Simulation summary

the lutetium nickel copper oxide LuNi₄Cu₃O₁₂ (Im-3) was studied in GAM (remark: doubtful: it includes the strain energy of another functional's geometry), where its E_f equals -0.58 eV atom⁻¹.
LaRuIrAsP (Imm2) was studied in PET-MAD-S 1.6 (machine-learned potential), where its average volume per atom equals 18.8 Å3/atom.
Within PBEsol, the V-Cr-Al compound V₂Cr₂Al₅ (Immm) ((001) in-plane biaxial strain of +1%) is found to have a theoretical E_gap of 0.00 eV.
Within PET-OMAD-S (machine-learned potential), the lanthanum ruthenium antimonide LaRu₄Sb₁₂ (Im-3) (uniaxial [001] strain of +1.5%) is found to have a strain-induced change in total energy of 2.491 meV/atom and a uniaxial tensile stress (negative in compression) of 2.211 GPa.
Within PBEsol, the Hf-Co-Pt compound Hf₂Co₂Pt (P4/mbm) is found to have an isotropic aggregate VS of 1.924 km/s and a Debye temperature ΘD from the average sound velocity of 261.8 K.
Sr2Cu2ZrSe5 (C2/m) (+1.5% uniaxial strain along [010]) was studied in HSE06, where its theoretical E_gap equals 0.73 eV.
the Ti-Mn-Co-Ga compound TiMnCoGa (F-43m) ((001) in-plane biaxial strain of -2.4%) was studied in AM05, where its density of states N(E) averaged over approximately EF ± 0.2 eV equals 1.046 states/eV per atom, its ⟨vF⟩ equals 1.351 10⁵ m/s, its spin polarization near EF equals -85.55 % and its maximum atom-resolved spin moment equals 0.833 μB.
Within r2SCAN, Fe3Au5 (Cmmm) is found to have an average volume per atom of 15.8 Å3/atom.
C₁₂H₁₂N₂Se₂ (P-1) was studied in r2SCAN+D3(BJ), where its conduction-band effective mass equals 2.00 m_e.
Cd3PCl3 (Pm) (on the lattice of Cd3AsCl3) was studied in PET-OMat-S (machine-learned potential), where its K0 equals 17 GPa.
Within LDA, ScAl₃S₄F₄ (P3m1) (keeping the Al₃GaS₄F₄ lattice) (remark: doubtful) is found to have a hole effective mass (harmonic mean over directions) of 2.859 m_e.
MgB2GeN4 (I-42m) was studied in PBEsol, where its E_f equals -0.58 eV atom⁻¹.
Within PET-OMat-S (machine-learned potential), the barium ruthenium iron oxide Ba₂RuFeO₆ (P4/mmm) (ordered P4/mmm structure with 33% unlike-atom pairs) is found to have an average volume per atom of 13.3 Å3/atom.
When unstrained Hf3S5Se (alloy, P-3m1) is measured, the band gap is 1.73 eV (300 K, optical absorption edge). Hf₃S₅Se (Cm) (+0.75% [010]/[100] shear strain) was studied in HSE06+D3, where its theoretical minimum vertical band gap equals 1.909 eV, its hole effective mass (harmonic mean over directions) equals 0.343 m_e, its strain-induced change in total energy equals 0.078 meV/atom and its stress in shear equals 0.135 GPa.
Au2Ga2C3 (R3m) was studied in PET-MAD-S 1.6 (machine-learned potential), where its average volume per atom equals 14.2 Å3/atom.
Ta₂Nb₂CN₃ (Cm) (uniaxial [100] strain of -1%) was studied in LAK, where its density of states N(E) averaged over approximately EF ± 0.2 eV equals 0.313 states/eV per atom.
Within LDA, C₁₆H₂₂Br₆F₂N₂Pb (P-1) is found to have a K0 of 14 GPa.
Within r2SCAN, BaCuO2 (Cmmm) is found to have an average volume per atom of 15.3 Å3/atom.
InBPSb (P3m1) (-3.6% axial strain along [1-100] at fixed cross-section) was studied in HSE06, where its theoretical minimum vertical band gap equals 1.196 eV.
Within r2SCAN+SOC, MgTe (P42/mnm) (+1% uniaxial strain along [100]) is found to have a strain-induced change in total energy of -0.021 meV/atom and a uniaxial tensile stress (negative in compression) of 0.061 GPa.
D1a WNi₄ ((110) plane strained biaxially by +3%, remaining dimensions unchanged) was studied in PBEsol, where its density of states N(E) averaged over approximately EF ± 0.2 eV equals 1.017 states/eV per atom, its strain-induced change in total energy equals 34.25 meV/atom and its avg. in-plane stress (+ = tension) equals 15.22 GPa.
CI₃F₃Ge (C2/m) was studied in HSEsol, where its theoretical minimum vertical band gap equals 2.764 eV.
MgSn5Te6 (C2/m) was studied in HSE06, where its theoretical minimum vertical band gap equals 0.614 eV.
Within r2SCAN, Sr3Fe3Si2SbO14 (P321) (spins up-up-down) is found to have a theoretical E_gap of 2.11 eV.
MoPt2S6 (C2/m) was studied in r2SCAN+rVV10, where its average Mo-site bond length (6 nearest neighbors) equals 2.461 Å.
MgZn₄S₂Se₃ (R3m) was studied in PBEsol, where its E_f equals -0.83 eV atom⁻¹.
Within B3PW91, TiPt2S6 (R-3) (at 6 GPa) is found to have a theoretical minimum vertical band gap of 1.548 eV.
Within OFR2, the lanthanum ruthenium tin silicide La₂Ru₂SnSi (P4mm) (remark: doubtful: it includes the strain energy of another functional's geometry) is found to have an E_f of -0.66 eV atom⁻¹.
Within r2SCAN, TaFeGa5 (P4/mmm) (-1.5% biaxial strain in the (001) plane) (remark: doubtful: the k-mesh, or the interpolation on it, may be too coarse) is found to have a density of states N(E) averaged over approximately EF ± 0.2 eV of 0.422 states/eV per atom.
Within SOGGA, an ultrathin sheet of GeSeTe (both in-plane lattice constants changed by -1%) is found to have a density of states N(E) averaged over approximately EF ± 0.2 eV of 0.675 states/eV per atom, a strain-induced change in total energy of 2.202 meV/atom and an average in-plane stress σ2D (+ tensile, − compressive) of -0.508 N/m.
Within MACE-MPA-0 (machine-learned potential), the Ir-Cu-Al compound IrCu₃Al₄ (Cmmm) (remark: without LO-TO splitting) is found to have a highest-frequency Γ mode without LO–TO splitting of 349 1/cm.
the barium lead oxide Ba₃PbO₄ (Cmmm) was studied in MACE-MPA-0 (machine-learned potential), where its lowest Γ-point phonon frequency excluding acoustic modes (imaginary reported as negative) equals -119.5 1/cm.